Compound & Space group & Case & Theory & Remark & Result & lab value \\
\hline
UPd2Si2 & Fmmm & - & HSEsol & - & density of states N(E) averaged over approximately E$_{F}$ ± 0.4 eV 0.434 states/eV per atom; maximum local spin moment 1.969 μ_B & UPd2Si2 (I4/mmm): ordered moment 1.96 μB (powder, for U, 4.2 K, neutron diffraction) \\
Np$_{3}$Se$_{4}$ & I$\bar{4}$3d, cubic & phosphorus atom occupying a selenium lattice site, 6.25% P-doped & DFT (PBEsol) & - & lattice constant a 8.517 Å; average of the 9 shortest interatomic distances from the doping site 2.991 Å; volume change per atom -1.002 % & - \\
Ga$_{2}$Al$_{2}$N$_{3}$As & Cm, monoclinic & neutral vacant gallium site (site 4 of 4), 32-atom supercell & r2SCAN meta-GGA & doubtful: the result may have an error that comes from the set-up or the analysis & mean outward relaxation of the nearest neighbours around the defect 0.406 Å & - \\
CaHgI2(11-20) surface & R-3m & thickness t = 11.0 Å & HSEsol & - & E$_{vac}$ − E$_{VBM}$ 6.10 eV & - \\
Cs$_{2}$NaVO$_{4}$ & P2$_{1}$/m, monoclinic & - & DFT (PBEsol) & - & heat of formation -2.23 eV atom⁻¹ & - \\
LaCuAlSi$_{2}$ & I$\bar{4}$m2, tetragonal & - & PET-OMat-S (machine-learned potential) & - & heat of formation -0.49 eV atom⁻¹ & - \\
Ca$_{3}$Ag$_{2}$AuPSb$_{2}$ & Amm2, orthorhombic & - & PET-OMat-S (machine-learned potential) & - & ω$_{max}$(Γ) of the simulation cell 244.5 cm⁻¹ & - \\
WAl$_{5}$ & P6$_{3}$22, hexagonal & ruthenium atom occupying an aluminum lattice site (site 1 of 3), 1/40 substitution & AM05 & - & density of states N(E) averaged over approximately E$_{F}$ ± 0.4 eV 0.300 states/eV per atom & - \\
Cd$_{2}$Zn$_{4}$S$_{5}$Se & Cm, monoclinic & neutral vacant zinc site (site 4 of 4), 36-atom supercell & r2SCAN meta-GGA & - & mean outward relaxation of the nearest neighbours around the defect -0.042 Å; max. displacement of host atoms 0.297 Å & - \\
Sr$_{3}$GeN$_{3}$ & R$\bar{3}$, rhombohedral & neutral fluorine interstitial, 28-atom supercell & r2SCAN meta-GGA & - & max. displacement of host atoms 0.196 Å & - \\
LaRuFeSi$_{2}$ & I$\bar{4}$m2, tetragonal & - & MGGAC & - & density of states N(E) averaged over approximately E$_{F}$ ± 0.2 eV 0.517 states/eV per atom & - \\
B1 HfC & - & - & HSE06 hybrid DFT & - & density of states N(E) averaged over approximately E$_{F}$ ± 0.4 eV 0.104 states/eV per atom & - \\
MoPt$_{2}$Si$_{3}$ & Pmc2$_{1}$, orthorhombic & - & HSE06 hybrid DFT & doubtful: it includes the strain energy of another functional's geometry & heat of formation -0.75 eV atom⁻¹ & - \\
Rb2RuCl4Br2(100) surface & I4/mmm & thickness t = 14.2 Å & DFT (PBEsol) & - & E$_{vac}$ − E$_{F}$ 5.81 eV & - \\
CaNi$_{3}$PdGa$_{6}$ & Amm2, orthorhombic & - & r2SCAN+rVV10 & - & density of states N(E) averaged over approximately E$_{F}$ ± 0.4 eV 0.369 states/eV per atom & - \\
Tl3BS3 & P21/m & Co substituting for B, 1 in 4 & HSE06 hybrid DFT & doubtful: it includes the strain energy of another functional's geometry & ΔE$_{sub}$ 1.06 eV & - \\
ordered Sn$_{0.5}$Si$_{0.5}$AsS & P1, triclinic & - & r2SCAN meta-GGA & - & theoretical E$_{g}$ 1.28 eV & - \\
CrN & I4/m & - & PBEsol+DMFT & - & theoretical E$_{g}$ 0.00 eV & - \\
ordered Sn$_{0.125}$Ge$_{0.3125}$Si$_{0.5625}$ & P1, triclinic & neutral vacant tin site (next to 1 Ge and 3 Si), 32-site supercell, all Δμ = 0 relative to the elemental phases & optB88-vdW & doubtful: it includes the strain energy of another functional's geometry & defect formation enthalpy ΔH$_{f}$ 0.93 eV & - \\
L12 Fe$_{3}$Ni(111) surface & - & film thickness 4.0 Å & r2SCAN meta-GGA & - & E$_{vac}$ − E$_{F}$ 4.83 eV & - \\
HfTi4C5 & C2/m & neutral Ti vacancy (site 2 of 2), 30-atom cell & HSE06 hybrid DFT & - & density of states N(E) averaged over approximately E$_{F}$ ± 0.4 eV 0.206 states/eV per atom & - \\
eulytine-type Bi$_{4}$Ge$_{3}$O$_{12}$ & - & ruthenium atom occupying a bismuth lattice site, 1/8 substitution & HSE06 hybrid DFT & - & theoretical largest energy gap near the Fermi level 2.561 eV; theoretical energy gap between occupied and unoccupied states 2.561 eV; total spin magnetic moment of the cell 1 μ_B; maximum local spin moment 0.867 μ_B & undoped Bi4Ge3O12 (eulytite, I-43d): band gap 4.1 eV (298 K, approximate) \\
NaCl-type LuBi & - & silicon atom occupying a bismuth lattice site, 12.5% Si-doped & r2SCAN meta-GGA & - & density of states N(E) averaged over approximately E$_{F}$ ± 0.4 eV 0.190 states/eV per atom & - \\
ZrPd$_{2}$Si$_{2}$ & I4/mmm, tetragonal & neutral vacant silicon site, 25-site supercell, all Δμ = 0 relative to the elemental phases & DFT (PBEsol) & - & defect formation enthalpy ΔH$_{f}$ 2.25 eV & - \\